At the optPBE-vdW level, RbNaOsO4 in I-4 (remark: without LO-TO splitting) shows an ω_max(Γ) of 847 cm⁻¹.

According to r2SCAN, ordered Sr2Cd0.5Hg0.5As2 in Cm (+1% biaxial strain in the (001) plane) (remark: without LO-TO splitting) has an ω_max(Γ) of 172 cm⁻¹.

At the PET-MAD-S 1.6 (machine-learned potential) level, RaAlInTe4 in I222 (-2.4% uniaxial strain along [100]) (remark: without LO-TO splitting) shows an ω_max(Γ) of 304 cm⁻¹.

At the r2SCAN level, sodium manganese trichloride in R-3 (+3% biaxial strain in the (11-20) plane, other dimensions held) (remark: without LO-TO splitting) shows an ω_max(Γ) of 228 cm⁻¹.

According to r2SCAN, M-YTaO4 in C2/c (at 4.5 GPa) (remark: without LO-TO splitting) has an ω_max(Γ) of 833 cm⁻¹. Experimentally, YTaO4 (C2/c) at ambient pressure has a highest zone-centre phonon of 825 cm⁻¹ (powder, Raman at room temperature).

According to HSE06, MgScCu4 in F-43m (-1% uniaxial strain along [111]) (remark: without LO-TO splitting) has an ω_max(Γ) of 286 cm⁻¹.

According to PBEsol, Ga2Sc2BN5 in Imm2 (on the lattice of Ga2Al2BN5) (remark: without LO-TO splitting) has an ω_max(Γ) of 943 cm⁻¹.

According to PET-OMat-S (machine-learned potential), Ta4CoSi in I422 (+1.6% uniaxial strain along [110], other dimensions held) (remark: without LO-TO splitting) has an ω_max(Γ) of 400 cm⁻¹.

At the PBEsol level, alpha-manganese monoselenide in Fm-3m (remark: not the ground state; without LO-TO splitting) shows an ω_max(Γ) of 190 cm⁻¹.

According to PET-MAD-S 1.6 (machine-learned potential), Ba4Zn2BiAsSb2 in Pm (remark: without LO-TO splitting) has an ω_max(Γ) of 187 cm⁻¹.

According to HSE12s, B2 iron monosilicide (+2% biaxial strain in the (110) plane, other dimensions held) (remark: without LO-TO splitting) has an ω_max(Γ) of 321 cm⁻¹. Experimentally, unstrained FeSi (cubic B20, P213) has a highest zone-centre phonon of 436 cm⁻¹ (Raman scattering).

According to PET-MAD-S 1.6 (machine-learned potential), BaMg4Ga2Si in P4/mmm (remark: without LO-TO splitting) has an ω_max(Γ) of 279 cm⁻¹.

At the r2SCAN level, MgTiRhAl in F-43m (remark: without LO-TO splitting) shows an ω_max(Γ) of 370 cm⁻¹.

At the r2SCAN level, Hf2ScN in P6_3/mmc (+1.2% uniaxial strain along [11-20]) (remark: without LO-TO splitting) shows an ω_max(Γ) of 482 cm⁻¹.

According to PET-MAD-S 1.6 (machine-learned potential), ordered CdGe0.5Si0.5Sb2 in I-4 (remark: without LO-TO splitting) has an ω_max(Γ) of 326 cm⁻¹.

At the r2SCAN level, ScCu2GaO4 in P-3m1 (+2.25% biaxial strain in the (0001) plane) (remark: without LO-TO splitting) shows an ω_max(Γ) of 747 cm⁻¹.

According to r2SCAN, CdNiSnSe4 in I-4 (remark: not the ground state; doubtful: the run may have ended in a false, metastable or unconverged electronic or spin state; without LO-TO splitting) has an ω_max(Γ) of 236 cm⁻¹.

According to PBEsol, V8Pt in I4/mmm (remark: without LO-TO splitting) has an ω_max(Γ) of 344 cm⁻¹.

According to HSE06, Sc2NbZn in P4/mmm (-1.2% biaxial strain in the (100) plane) (remark: without LO-TO splitting) has an ω_max(Γ) of 234 cm⁻¹.

According to r2SCAN, VFeSb in F-43m (at 2.5 GPa) (remark: doubtful; without LO-TO splitting) has an ω_max(Γ) of 289 cm⁻¹.

According to rev-vdW-DF2, 1T-HfSe2 in P-3m1 (at 3 GPa) (remark: without LO-TO splitting) has an ω_max(Γ) of 222 cm⁻¹.

At the PET-OMat-S (machine-learned potential) level, NbRuNiAl in I-4m2 (remark: without LO-TO splitting) shows an ω_max(Γ) of 321 cm⁻¹.

According to r2SCAN, BaCaMgTe3 in Cmcm (remark: without LO-TO splitting) has an ω_max(Γ) of 279 cm⁻¹.

At the PET-OMAD-S (machine-learned potential) level, TiNbVBi in I4/mmm (remark: without LO-TO splitting) shows an ω_max(Γ) of 238 cm⁻¹.